ordered Sn0.125Ge0.875 (P-43m), lattice fixed to that of SnSi7 / PBE / bulk modulus 100 GPa
hexagonal Na3P (P6_3/mmc) / PET-OMAD-S (machine-learned potential) / bulk modulus 25 GPa; vs experiment: bulk modulus 26.5 GPa (hexagonal Na3As-type, powder, 300 K, XRD pressure-volume data)
PbSi5 (P3m1) / PBEsol / bulk modulus 71 GPa
SnTiTe4 (P2/m) / r²SCAN+D3(BJ)-ATM / bulk modulus 28 GPa
In2AlBi3 (P3m1) / PBEsol / bulk modulus 38 GPa
Al4Mo3Ti3 (Amm2) / PET-MAD-S 1.6 (machine-learned potential) / bulk modulus 150 GPa
Tl2MgAs2 (R-3m) / PBE+D3(BJ) / bulk modulus 40 GPa
fcc Ru / PET-MAD-S 1.6 (machine-learned potential) / bulk modulus 255 GPa; vs experiment: Ru (P63/mmc): bulk modulus 316 GPa